We ran SevenNet-0 (machine-learned potential) on IrPtGeSi (space group Pmn21) and found that its formation enthalpy is -0.59 eV/atom.
When K2ZnSiSe4 (space group I-4) is calculated with HSE06@PBE, the calculated band gap is 3.07 eV.
When Li2F (space group P-3m1) (on the lattice of Ag2F) is calculated with DFT (LDA), the average DOS within approximately ±0.2 eV of the Fermi level is 0.153 states/eV per atom and the mean magnitude of the group velocity on the Fermi surface is 7.654 10⁵ m/s.
When InAlAsBi (space group Pmm2) is calculated with PET-MAD-S 1.6 (machine-learned potential), the compression modulus is 50 GPa.
When In2GaSb3 (space group Imm2) is calculated with PET-OMat-S (machine-learned potential), the formation enthalpy is -0.11 eV/atom.
We ran revPBE on Ta2O5 (space group Pmmn) (-0.75% uniaxial strain along [001]) and found that its mh* (harmonic average over directions) is 2.086 mₑ.
When MgCdZnTe3 (space group P3m1) (+0.5% biaxial strain in the (0001) plane) is calculated with DFT-PBE, the minimum optical phonon frequency ω_min at the Γ point (imaginary modes negative) is 29.17 1/cm.
When ordered Mg0.5Zn0.5Cl2 (space group C2/m) is calculated with PBE+D3(BJ), the lattice parameter a is 11.92 Å, the b lattice parameter is 3.589 Å, the unit-cell parameter c is 6.211 Å, the volumetric mass density is 2.938 g/cm3, the mean distance to the closest neighbouring atom is 2.480 Å and the lattice parameter β (conventional cell) is 99.97 degrees.
When TiHf2NbS8 (space group Cmm2) is calculated with DFT-PBEsol, the calculated band gap is 0.00 eV.
When Sn3Bi2 (space group P-3m1) is calculated with DFT-PBE (remark: doubtful), the average DOS within approximately ±0.2 eV of the Fermi level is 0.447 states/eV per atom.
We ran LDA (VWN) on trigonal Se (space group P3221) (-3.6% biaxial strain in the (0001) plane, other dimensions held) and found that its calculated Eg^dir is 0.211 eV. Experiment gives unstrained Se (P3221) a smallest direct gap of 1.95 eV (at an unstated temperature).
We ran rSCAN on Sn2SiGe3 (space group Imm2) (-0.5% biaxial strain in the (001) plane) and found that its average DOS within approximately ±0.2 eV of the Fermi level is 0.026 states/eV per atom.
We ran MACE-MPA-0+D3(BJ) (machine-learned potential) on LaSc2LuO6 (space group R3) and found that its atomic volume is 13.0 Å^3/atom.
When GeSi2O6 (space group C222) (+1.6% uniaxial strain along [001], other dimensions held) is calculated with DFT-PBE (remark: doubtful: the differences between the cells may be largely numerical noise or rounding), the average electron effective mass is 0.54 mₑ.
When NaCl-type VH is calculated with revPBE (remark: without LO-TO splitting), the highest optical phonon frequency at Γ is 980 1/cm.
We ran DFT-PBE on In3PAs2 (space group P3m1) (-2% uniaxial strain along [0001]) and found that its strain energy Es is 3.015 meV per atom and its σ_uniaxial (tensile > 0) is -1.657 GPa.